compound, space group, system, method, remark, result, measured
InLaAlSr, No. 99, -, DFT (PBEsol), -, frequency of the lowest Γ-point optical mode (negative values denote imaginary frequencies) 84.07 cm-1, -
Ca2GeO4, No. 55, -, DFT (PBEsol), -, reciprocal of the direction-averaged inverse hole effective mass 1.884 m0; G_VRH 76.16 GPa; Young's modulus E in the Hill approximation 193.0 GPa; Poisson's ratio ν_H in the Hill approximation 0.267; isotropic aggregate V_P 7.386 km s⁻¹, -
P3Cl, No. 36, -, HSE06+D3(BJ), -, volume per atom 18.8 Å³/atom, -
Ir2B, No. 194, -, optPBE-vdW, -, volume per atom 12.2 Å³/atom, -
VSb2, I4/mcm, -2% biaxial strain in the (110) plane, HISS, -, volume per atom 18.7 Å³/atom, "unstrained VSb2 (I4/mcm): volume = 20.18 Å³/atom (293 K, diffraction)"
InIrTiMg, No. 216, -, N12, -, reciprocal of the direction-averaged inverse hole effective mass 0.738 m0; G_VRH 49.18 GPa; Young's modulus E in the Hill approximation 132.1 GPa; elastic stiffness c11 168.1 GPa; elastic stiffness c12 125.8 GPa, -
YLu3Al4, Im-3m, -, HSE06 hybrid DFT, -, incompressibility 69 GPa, -
TaScBa2O6, No. 87, at the lattice parameters of Sr2ScTaO6, r2SCAN meta-GGA, without LO-TO splitting, highest optical phonon frequency at Γ 889 cm-1, -
Cs2SiCl6, No. 225, -, r2SCAN meta-GGA, -, density ρ 3.118 g/cm3; mean NN distance 2.545 Å; lattice parameter along the a axis 10.26 Å; mean distance d_avg of the 6 nearest atoms from the Si site 2.231 Å, -
AuCuIn2, No. 38, -, HSE06 hybrid DFT, -, frequency of the lowest Γ-point optical mode (negative values denote imaginary frequencies) 47.79 cm-1, -
TiRu2Ta, No. 225, -, r2SCAN meta-GGA, -, density ρ 11.83 g/cm3; mean NN distance 2.699 Å; lattice parameter along the a axis 6.232 Å; mean distance d_avg of the 8 nearest atoms from the Ti site 2.699 Å, -
AlTi2, No. 63, -, PET-OMat-S (machine-learned potential), -, volume per atom 16.6 Å³/atom, -
AgZr2Y2, No. 139, -, rev-vdW-DF2, -, mean density of states in a window of roughly ±0.2 eV centred on E_F 1.245 states/eV per atom, -
Zn2Cu2Ca3P4, No. 164, -, TASK, -, calculated band-gap energy 0.56 eV, -
InAgSSe, No. 24, -, PET-OMat-S (machine-learned potential), -, "mean phonon thermal conductivity κ_ph at a temperature of 300 K 1.097 W/(m·K); κ_l,avg (300 K, no isotope scattering) 1.100 W/(m·K)", -
ordered CaBr0.5Cl3.5, No. 1, -, PBE0, -, calculated band-gap energy 4.26 eV, -
B2Al2N3As, No. 25, -, SevenNet-l3i5 (machine-learned potential), doubtful: it relaxed to a cell whose proportions differ from the given one's by over 8%, incompressibility 138 GPa, -
AuYOSe, No. 129, -, r2SCAN meta-GGA, -, calculated minimum direct band gap 0.768 eV, -
CoSn2I6, C2/m, -, DFT (PBEsol), -, highest spin moment of any atom 2.224 Bohr magnetons, -
TlKRb2I4, No. 10, -, MACE-MPA-0 (machine-learned potential), -, frequency of the lowest Γ-point optical mode (negative values denote imaginary frequencies) 23.19 cm-1, -
As2SSe2, No. 12, -, PET-OMAD-S+D3(BJ) (machine-learned potential), without LO-TO splitting, highest optical phonon frequency at Γ 295 cm-1, -
ordered Sc0.625Al0.375N, No. 166, -, r2SCAN meta-GGA, -, m_e* 0.36 m0, -
RuY2Si, No. 123, -, MACE-MPA-0 (machine-learned potential), -, elastic stiffness c44 38.62 GPa; Poisson's ratio ν_H in the Hill approximation 0.353; isotropic aggregate V_P 4.600 km s⁻¹; v_t (polycrystal) 2.194 km s⁻¹; Debye temperature from elastic constants 266.8 K, -
L12 SnPt3, -, -, HSE12s, -, mean density of states in a window of roughly ±0.4 eV centred on E_F 0.246 states/eV per atom, -
HfZr2C2N, No. 164, -, AM05, -, calculated band-gap energy 0.00 eV, -
SnPt2Rh, No. 123, -, PET-OMat-S (machine-learned potential), -, frequency of the lowest Γ-point optical mode (negative values denote imaginary frequencies) 86.27 cm-1, -
ZrYP2, No. 166, -, DFT (PBEsol), without LO-TO splitting, highest optical phonon frequency at Γ 345 cm-1, -
Ir3YB2, No. 191, -, AM05, -, mean density of states in a window of roughly ±0.2 eV centred on E_F 0.320 states/eV per atom, -
MgCd2AsClI2, Pm, -, HSE06 hybrid DFT, -, m_e* 0.24 m0, -
Sn2Cd2NAs3, No. 5, -, SOGGA, without LO-TO splitting, highest optical phonon frequency at Γ 537 cm-1, -
SnNb2, No. 65, -, SG4, -, calculated band-gap energy 0.00 eV, -
CaAuF5, P-1, -1% biaxial strain in the (001) plane, r2SCAN meta-GGA, -, strain perpendicular to the (001) plane 0.718 %, -